First-principles data

We ran PBE on monoclinic ordered PbS₀.₅Se₀.₅ (C2/m, no. 12) and found that its computed Eg is 0.27 eV. Measurements on PbS0.5Se0.5 (alloy, Fm-3m) find a band gap of 0.33 eV (300 K).

We ran r2SCAN on hexagonal Mo₃NbTe₈ (P6̄m2, no. 187) and found that its N(E) within ~0.4 eV of EF is 0.246 states/eV per atom.